We ran HSE06 on NaAsSe2 (C2/c) and found that its calculated band-gap energy is 1.66 eV. Experiment gives NaAsSe2 (gamma, monoclinic Pc) a band gap of 1.87 eV (powder, 300 K, diffuse reflectance).
When gallium(III) arsenate (No. 82) (gap: G0W0) is calculated with the Bethe-Salpeter equation (on r2SCAN's bands, from G0W0's gap), the calculated energy of the lowest optically active exciton (with Eg from G0W0) is 6.61 eV.
When ZrSeS (No. 156) is calculated with r2SCAN, the density ρ is 4.40 g cm⁻³, the energy relative to competing phases is 0 meV per atom and the cohesive energy per atom is 5.41 eV/atom.
We ran r2SCAN+rVV10 on BaCoRuP2 (No. 119) and found that its density ρ is 6.41 g cm⁻³, its energy relative to competing phases is 5 meV per atom, its cohesive energy per atom is 5.17 eV/atom and its DOS at the Fermi level is 0.33 per eV per atom.
We ran r2SCAN on Cs2OsO4 (No. 36) and found that its enthalpy of formation is -1.49 eV/atom.
When RbBS8 (No. 5) is calculated with r2SCAN+rVV10, the cell volume per atom is 24.5 Å³ per atom.
We ran r2SCAN on Li2PdCu (No. 71) and found that its enthalpy of formation is -0.23 eV/atom.
We ran r2SCAN on CsY3Zn4Te2 (P-6m2) and found that its charge-current spin polarization Pj (majority spin positive) is 0.0 %, its lowest Drude plasma frequency in any crystal direction is 0.52 eV, its maximum plasma frequency over all directions is 2.47 eV, its resistivity–MFP product is 54.1 10⁻¹⁶ Ω m², its best-axis resistivity scaling figure of merit ρ0 × λ is 38.7 10⁻¹⁶ Ω m² and its resistivity–mean free path product along the least favorable axis is 269.2 10⁻¹⁶ Ω m².